Simulation summary

- elpasolite Cs2LiYCl6 (Fm-3m), start: r²SCAN: GW (G0W0 from r2SCAN) calculated band gap 8.16 eV; vs measured: band gap = 7.5 eV (estimate from optical spectroscopy)
- delafossite AgScO2 (R-3m): r2SCAN meta-GGA ion-clamped dielectric constant (r²SCAN) 5.38
- LiLa2CCl2(0001) surface (P-3m1), same facet, different termination: r2SCAN meta-GGA surface energy per unit area 0.90 J/m^2
- HfO2: polar orthorhombic HfO2 with 2 O, 1 Zr and 2 H added, and 1 Hf removed, in charge state +2, structure 608dba: our DFT code (PBEsol) energy difference ΔE with respect to the starting configuration -0.15 eV
- CeMgNi4 (F-43m): r2SCAN+rVV10 enthalpy of formation -0.32 eV/atom
- La2AsO2 (Cmce): r2SCAN meta-GGA net magnetization 0.00 μB/atom
- Rb2CdF4 (I4/mmm): rev-vdW-DF2 crystal density 4.36 g/cm^3, energy above the lowest-energy combination of other phases -1 meV/atom
- WMoC2 (Imm2): r2SCAN meta-GGA atomic volume 10.4 Å^3/atom
- scheelite-type HfSiO4: r2SCAN+rVV10 atomic volume 9.7 Å^3/atom; vs measured: HfSiO4 (I41/amd): volume = 10.73 Å³/atom (diffraction)
- β-AgI (P6_3mc): HSE06 hybrid DFT calculated band gap 2.53 eV; vs measured: band gap = 2.8 eV (wurtzite, 300 K)
- USiAs (P2_1/m): r2SCAN meta-GGA atomic volume 21.0 Å^3/atom
- Sc2Zr3IrPt2 (Ama2): r2SCAN meta-GGA enthalpy of formation -0.94 eV/atom
- MgCdF4 (P2/c): r2SCAN meta-GGA net magnetization 0.00 μB/atom
- ScNbSb (Cmcm): r2SCAN+rVV10 net magnetization 0.00 μB/atom
- LiOsP (P4/nmm): r2SCAN+rVV10 enthalpy of formation -0.51 eV/atom
- hexagonal Ti6Sn5: GGA-PBEsol net magnetization 0.00 μB/atom
- Mg2Ga (I4/mcm): r2SCAN meta-GGA enthalpy of formation -0.12 eV/atom; vs measured: Mg2Ga (P-62c): formation enthalpy = -27.2 kJ/mol (derived from measured fusion and liquid mixing enthalpies, fusion and mixing calorimetry)
- tetrarooseveltite (BiAsO4): DD-r2SCANH with spin-orbit coupling DD-r2SCANH minimum direct gap minus fundamental gap 0.15 eV
- Si2N3H (Cmc21): r2SCAN+rVV10 enthalpy of formation -1.14 eV/atom
- YAcS2 (R-3m): r2SCAN meta-GGA surface energy of the most stable facet and termination 0.64 J/m^2, work function of the most stable termination of the lowest-energy surface 2.06 eV
- layered α-LiAlO2, element: Li, temperature: 600, vacancies: 2: PET-MAD corrected by r2SCAN, by classical dynamics (remark: an upper limit) log10 Li self-diffusivity (or upper limit) in MD simulations with a DFT-corrected force field at T = 600 K and 2% Li-site vacancy concentration -8.08 cm²/s, base-10 logarithm of the partial ionic conductivity of lithium at 600 K with 2% of Li sites unoccupied (value or upper bound) -3.11 log₁₀ of S/cm
- LaCoSb2 (P4/nmm): r2SCAN+rVV10 crystal density 7.51 g/cm^3, density of states at the Fermi level 0.413 per eV per atom
- STF-type SiO2 (380 K, 1 bar), binary Cl2/N2, y_Cl2 = 5%: VASP (rev-vdW-DF2) selectivity S 72.7
- KIr3B2 (P6/mmm), NSP calculation: r2SCAN meta-GGA crystal density 13.01 g/cm^3, E_coh per atom 5.99 eV/atom, density of states at the Fermi level 0.36 per eV per atom
- Hf2Hg (I4/mmm), (103) surface: r2SCAN+rVV10 work function φ 4.43 eV
- SmNiGe (P4/nmm): r2SCAN meta-GGA atomic volume 19.2 Å^3/atom
- GdRu2GeC (Cmcm), H interstitial (H_i): r2SCAN meta-GGA binding energy of a single interstitial H atom -0.20 eV, relaxation volume Ω_rel of an interstitial hydrogen atom 2.4 Å3, ΔM_tot of the cell on adding one H atom 14.26 μ_B
- Tl in Ag at 370 °C and +0.2 GPa: PBEsol barriers and modes in the five-frequency model (remark: positive pressure is hydrostatic tension) log₁₀ solute diffusivity (cm²/s) -14.36
- LiGaSi2N4 (Pm), (100) surface: r2SCAN meta-GGA (remark: may be polar) surface energy per unit area 1.98 J/m^2
- monoclinic-phase ZrO2 after incorporation of 2 aluminum and 1 oxygen atoms and removal of 2 Zr (defect charge −1, structure no. 705309): our DFT code (PBEsol) energy difference ΔE with respect to the starting configuration -0.47 eV
- BP, doped with 10^19 cm⁻³ Be, grown at 1100 °C with anion share 0.25: VASP (PBEsol) log₁₀(p/cm⁻³) 18.87, log₁₀ of the solubility C_sol in cm⁻³ 19.76, thermodynamic supersaturation -0.338 eV
- PbSb2F12 (P-1): r2SCAN+rVV10 EST (hole) 1.62 eV, single-particle level of the hole polaron measured from the VBM 4.48 eV